First-principles data

| crystal | symmetry | system | observed | theory | remark | result |
|---|---|---|---|---|---|---|
| tetragonal FeMnSr<sub>2</sub>O<sub>6</sub> | P4/mmm | neutral Mn vacancy (VMn), 40-atom supercell, referenced to the pure elements | - | HSE06 hybrid DFT | doubtful: it includes the strain energy of another functional's geometry | ΔE<sub>f</sub> 9.87 eV |
| monoclinic Nb<sub>2</sub>AlYO<sub>8</sub> | C2 | - | - | r2SCAN meta-GGA | doubtful: two programs disagree under PBEsol | electron effective mass 2.85 m_e |
| RuPdGa2 | - | (110) film, about 9 Å thick, with Sn for the outermost Ga | - | HSE06 hybrid DFT | - | workfunction 4.34 eV |
| monoclinic Co<sub>8</sub>FeWVTi | Cm | - | - | r2SCAN meta-GGA | doubtful: it includes the strain energy of another functional's geometry | alloy formation enthalpy from the R3m parent compounds TiVWCo<sub>9</sub> and TiVWFe<sub>9</sub> 20.47 meV atom⁻¹ |
| trigonal NiPtY | P31m | substitutional Fe on the Ni site (FeNi) (next to 6 Pt and 3 Y), 1 of 9 replaced | - | GGA-PBEsol | - | a-axis length 6.807 angstrom; c 3.832 angstrom; mean distance between the dopant and its 9 nearest neighbours 2.616 angstrom; relative change in mean atomic volume 0.343 % |
| orthorhombic FeCuMnGe<sub>3</sub> | Imma | - | - | PET-OMat-S (machine-learned potential) | - | V/N 14.9 Å³/atom |
| delafossite GaCuO<sub>2</sub> | R-3m | substitutional vanadium on the Ga site, V doping level: 25% | undoped GaCuO2 (R-3m): band gap = 2.55 eV (powder, optical absorption) | LDA+U | - | theoretical largest E<sub>g</sub> near the Fermi energy 1.538 eV; theoretical energy separation between the highest filled and lowest empty states 1.538 eV |
| tetragonal Ag<sub>2</sub>Au<sub>3</sub> | I4/mmm | neutral Au vacancy (VAu) (next to 4 Ag and 8 Au), supercell of 25 atoms, under silver-rich conditions | - | r2SCAN meta-GGA | - | ΔE<sub>f</sub> 0.58 eV |